{"compound": "tetragonal RaAgSCl", "space_group": "P4/nmm", "method": "PET-MAD-S 1.6 (machine-learned potential)", "remark": "without LO-TO splitting", "highest optical phonon frequency at Γ [cm-1]": 208}
{"compound": "orthorhombic GeSiO4", "space_group": "Fdd2", "system": "uniaxial strain ∥ [001]: +3%, transverse dimensions constant", "method": "PBEsol", "electron effective mass [m_e]": 0.49}
{"compound": "monoclinic ZrSnPtSe3Te3", "space_group": "Cm", "system": "+2.4% biaxial strain parallel to (100)", "method": "rVV10", "electronic density of states near the Fermi level (within about 0.4 eV) [states/eV per atom]": 0.331, "E_strain [meV atom⁻¹]": 8.932, "mean in-plane stress (negative in compression) [GPa]": 2.121}
{"compound": "tetragonal Cu2CdO4 (copper cadmium oxide)", "space_group": "I4_1/a", "method": "HSE06", "computed energy band gap [eV]": 1.68}
{"compound": "cubic BaSrAgAs (barium strontium silver arsenide)", "space_group": "F-43m", "method": "HSE06", "crystallographic density Dx [g cm⁻³]": 5.525, "mean NN distance [Å]": 3.414, "unit-cell edge length a [Å]": 7.885, "average nearest-neighbor distance at the 8-coordinate As site [Å]": 3.414}
{"compound": "rhombohedral barium bismuth oxide", "system": "-2% strain applied along the [0001] axis", "experiment": "unstrained BaBiO3 (R-3): volume 16.52 Å³/atom (diffraction)", "method": "PBEsol", "mean atomic volume [Å³ per atom]": 16.2}
{"compound": "orthorhombic CN2OSe2", "space_group": "P2_12_12_1", "method": "HSE06+D3(BJ)", "lowest photon energy hν with α ≥ 10 μm⁻¹ [eV]": 2.455, "reflectance at 589 nm [%]": 18.58, "589 nm refractive index": 2.515, "imaginary part of the refractive index at 589 nm": 0.006, "193 nm refractive index": 2.147, "imaginary part of the refractive index at 193 nm": 0.831}
{"compound": "SnTiSe4", "space_group": "P-42c", "system": "at 1.5 GPa", "method": "OFR2", "electronic density of states near the Fermi level (within about 0.4 eV) [states/eV per atom]": 0.213}